First-principles data

SnTiSr2O6(100) slab [I4/m], slab thickness = 8.3 Å; LDA; E_surf: 1.4 J m-2
AgW3(111) slab [Pm-3m], slab thickness = 6.9 Å; BLYP; density of states within about 0.2 eV of the Fermi energy: 1.260 states/eV per atom
Zr5CN4 [R-3m], neutral missing zirconium atom (V_Zr) (site 3 of 3), 30-atom supercell; PBEsol; mean outward displacement of first-shell atoms from the defect site: 0.104 Å; maximum host-atom displacement: 0.122 Å
ordered W0.5Mo0.5O3 [Pm]; rVV10; bulk modulus: 65 GPa
β-InSe [P6_3/mmc], sheet, layer count 1; r2SCAN+D3(BJ); lowest q = 0 optical phonon frequency ν_opt (minus sign if imaginary): 38.17 cm⁻¹
NbFeO4 [Cmmm]; PBEsol (remark: not the ground state); largest atomic spin magnetic moment: 3.888 μ_B
SrNi2Ge2 [I4/mmm], (101) surface, 11.5 Å film; PBEsol; theoretical band gap: 0.0 eV; vs observed: bulk SrNi2Ge2 (ThCr2Si2 type, I4/mmm): band gap = 0 eV (a metal, no gap)
α-SnO [P4/nmm], sheet, 3-layer slab; rev-vdW-DF2; theoretical band gap: 0.7 eV; vs observed: SnO (P4/nmm): optical gap = 4.2 eV (nanostructure, 1 layer, electron energy-loss onset)
GaAlO3 [Cm], Sn substituting for Ga (6-fold site), 16.7% Sn; PBEsol; theoretical largest gap near E_F: 2.446 eV; theoretical electronic gap between occupied and empty levels: 0.000 eV; vs observed: GaAlO3 (alloy, R-3c): band gap = 6.45 eV (film, XPS energy-loss onset)
ordered In0.5Ga0.5Se [R3m], sheet, 2-layer slab; r2SCAN+D3(BJ) (remark: doubtful); E_vac − E_VBM: 5.6 eV
Ca4SeO3 [Pm-3m]; MACE-MPA-0 (machine-learned potential) (remark: doubtful: the cell and its end members may not have kept one structure); energy relative to the composition-weighted average of CaSe and CaO in their Fm-3m forms: 367.8 meV atom⁻¹
ordered Hf0.5Ti0.5MoSi2 [C2/m]; PET-OMat-S (machine-learned potential); G_Hill: 68.47 GPa; isotropic Young's modulus in the Voigt–Reuss–Hill (VRH) scheme: 179.5 GPa; Poisson's ratio (Voigt–Reuss–Hill average): 0.311; polycrystalline longitudinal sound velocity: 5.933 km/s; transverse elastic wave velocity in the polycrystal: 3.108 km/s; Debye temperature (elastic): 414.8 K
C15 Pt2Ca [Fd-3m], neutral missing platinum atom (V_Pt), 24-atom supercell; PBEsol; density of states within about 0.4 eV of the Fermi energy: 0.604 states/eV per atom
HfSiC2 [P3m1], Ga substituting for Si (site 1 of 2), 12.5% Ga; HSE06 (remark: doubtful); theoretical largest gap near E_F: 1.450 eV; total magnetic moment per cell: 1 μ_B
ordered KMgSb0.75As0.25 [I4mm]; LDA; mean atomic volume: 29 Å^3/atom
LiBO2 [I-42d], (110) surface, 8.9 Å film; PBE; E_vac − E_VBM: 6.5 eV